When trigonal SnGe2SiO8 in P3, trigonal is calculated with HSE06@PBE, the calculated E_g is 4.8 eV.
We ran r²SCAN on orthorhombic ordered Zr0.25Ti0.75Si2 in Amm2, orthorhombic (uniaxial strain ∥ [100]: -1.5%) (remark: doubtful: the average over energy may be far from the value at the Fermi level itself, and can even change the other way) and found that its density of states N(E) averaged over approximately E_F ± 0.4 eV is 0.271 states/eV per atom.
We ran rev-vdW-DF2 on hexagonal W3MoSe6Te2 in P-6m2, hexagonal (remark: doubtful: the gap is so narrow that the bands may be inverted) and found that its hole conductivity effective mass (directional harmonic mean) is 1.177 m0.
Experimentally, Ga2AlN3 (alloy, P63mc) has a band gap of 4.09 eV (film, photoluminescence peak). When orthorhombic Ga2AlN3 in Immm, orthorhombic (uniaxial strain ∥ [100]: -2%) is calculated with WC, the calculated E_g^dir is 1.476 eV.